Crystal, Symmetry, Case, Functional, Result, experimental value
tetragonal ThNAt, P4/nmm, "freestanding sheet, 3L", HSE06+D3(BJ), computed minimum vertical band gap 3.594 eV; hole effective mass m_h* harmonically averaged over directions 0.340 m_e, -
monoclinic MgPb4Se5, C2/m, "(010) surface plane, d_slab = 8.4 Å", HSE06, computed minimum vertical band gap 2.096 eV, -
monoclinic ThTlTe2Br, P2_1/m, -, N12-SX, computed minimum vertical band gap 2.076 eV, -
triclinic BaSiTe3, P-1, "(100) surface plane, d_slab = 5.6 Å", HSE06, computed minimum vertical band gap 2.088 eV, -
orthorhombic ordered Ge0.25Si0.75, Pmmn, "(100) surface plane, H-terminated 9.7 Å slab", r2SCAN, computed minimum vertical band gap 1.294 eV, -
rhombohedral SrIn2SnO6, R-3, "(11-20) surface plane, d_slab = 11.1 Å", HISS+SOC, computed minimum vertical band gap 4.067 eV, -
monoclinic InBiS, C2/m, "freestanding sheet, 3L", HSE06+D3, computed minimum vertical band gap 1.426 eV, -
hexagonal GeS (germanium monosulfide), P6_3mc, "freestanding sheet, 3L", HSE06, computed minimum vertical band gap 1.207 eV, "bulk GeS (Pnma): smallest direct gap 1.6 eV (single crystal, room-temperature absorption)"